Task: estimate the LDA result for ordered GeS₀.₅Se₀.₅ (space group Pmn2₁) (-1.5% biaxial strain in the (010) plane, other dimensions held).
Answer: computed band gap 0.40 eV
In experiments on unstrained GeS0.5Se0.5 (alloy, Pnma), the band gap is 1.28 eV (optical absorption).

Task: estimate the HSE06@PBE result for In4Se3S (space group P3m1) (+0.5% uniaxial strain along [1-100]).
Answer: computed band gap 0.99 eV